Simulation summary

crystal	space group	case	theory	remark	result	experimental value
RbK₃Tl₂I₆	#5	-	SOGGA	doubtful	me* 0.39 mₑ	-
3R-LaCuO₂	-	+2.4% biaxial strain parallel to (0001)	HSE06 hybrid DFT	-	mean atomic volume 18.6 A^3/atom	unstrained LaCuO2 (R-3m): volume 18.10 Å³/atom (diffraction)